Compound; Space group; Functional; Remark; Maximum zone-center phonon frequency (no LO-TO splitting) [cm-1]; expt.
In2SeS2; P-3m1, no. 164; r²SCAN+rVV10; "has imaginary modes; without LO-TO splitting"; 290; -
cubic antiperovskite Sr3BiN; -; r²SCAN+rVV10; without LO-TO splitting; 242; -
Ga2SeS2; Cc, no. 9; r²SCAN; without LO-TO splitting; 397; -
KNd(SO4)2; P-1, no. 2; r²SCAN; without LO-TO splitting; 1230; -
stillwellite-type barium borophosphate; -; r²SCAN; without LO-TO splitting; 1193; -
YbAgO2; R-3m; r²SCAN; without LO-TO splitting; 606; -
Cu3TaSe3S; R3m, no. 160; r²SCAN; without LO-TO splitting; 404; -
MnPtO4; I4_1md, no. 109; r²SCAN+U; "has imaginary modes; without LO-TO splitting"; 807; -
Ho3PON4; I4/mcm, no. 140; r²SCAN; "has imaginary modes; without LO-TO splitting"; 965; -
Y2HfO5; C2/c, no. 15; r²SCAN; without LO-TO splitting; 717; -
Cr2(PO4)3; R-3c, no. 167; r²SCAN+U; without LO-TO splitting; 1062; -
CoRh2TiO6; R3, no. 146; r²SCAN+U; without LO-TO splitting; 656; -
SrCuSbOSe2; P2_1/m, no. 11; r²SCAN; without LO-TO splitting; 629; -
MnB2O4; C2/c, no. 15; r²SCAN+U; without LO-TO splitting; 1134; -
Ba2In2O5; C2/c; r²SCAN; "has imaginary modes; without LO-TO splitting"; 656; -
BaCu2F8; C2, no. 5; r²SCAN; without LO-TO splitting; 653; -
Cs3MnBr5; I4/mcm, no. 140; r²SCAN+U+rVV10; without LO-TO splitting; 238; -
sodium aluminum carbonate hydroxide; Imma, no. 74; r²SCAN; without LO-TO splitting; 3431; highest zone-centre phonon 3280 cm⁻¹ (powder, infrared absorption)
ZnFeAlO4; Imma, no. 74; r²SCAN+U; without LO-TO splitting; 714; -
SnVF2; C2/m; r²SCAN+U+rVV10; "has imaginary modes; without LO-TO splitting"; 423; -
calcium hafnium oxide; Imma, no. 74; r²SCAN; without LO-TO splitting; 814; -
anti-post-perovskite V3PN; -; r²SCAN; without LO-TO splitting; 667; -
MnGaTeO6; C2/c, no. 15; r²SCAN+U; without LO-TO splitting; 711; -
La4FeOS6; P6_3mc, no. 186; r²SCAN; "has imaginary modes; without LO-TO splitting"; 378; -
Rb4Fe2S5; P-1, no. 2; r²SCAN+rVV10; without LO-TO splitting; 385; -
sulfur(IV) oxide; Aea2, no. 41; r²SCAN+rVV10; without LO-TO splitting; 1316; highest zone-centre phonon 1322 cm⁻¹ (infrared absorption)
sodium pentafluorotellurate(IV); Pnma, no. 62; r²SCAN; without LO-TO splitting; 626; -
Mg6NiO8; Fm-3m, no. 225; r²SCAN+U; without LO-TO splitting; 592; -
BaCa2MnSe4; Cmcm, no. 63; r²SCAN+rVV10; "has imaginary modes; without LO-TO splitting"; 264; -
Zr2TiPt4Sb4; I-42m; r²SCAN; without LO-TO splitting; 258; -
La3Mo2O10; P1, no. 1; r²SCAN+U; without LO-TO splitting; 838; -
Cs2NaBi; P63/mmc; r²SCAN+rVV10; without LO-TO splitting; 128; -